Computed values

| formula | symmetry | method | remark | result | experimental value |
|---|---|---|---|---|---|
| ordered Al₂As₀.₅Sb₀.₅Bi | P2/m, no. 10 | DFT (LDA) | - | V/N 22.5 Å^3/atom | - |
| Sr₂ScNbO₆ | Fm-3m, no. 225 | DFT-PBEsol | - | Hill-averaged Poisson ratio 0.253; polycrystalline longitudinal elastic wave velocity vl 7.516 km/s; transverse sound velocity vt of the polycrystalline aggregate 4.324 km/s; Debye temperature from elastic wave velocities 606.7 K | - |
| InVO₄ | I4₁/a, no. 88 | HISS | without LO-TO splitting | highest optical phonon frequency at Γ 898 cm⁻¹ | InVO4 (Cmcm): highest zone-centre phonon = 918 cm⁻¹ (Raman) |
| ordered In₀.₃₇₅Ga₀.₆₂₅As | P3m1, no. 156 | DFT-PBEsol | - | V/N 24.7 Å^3/atom | - |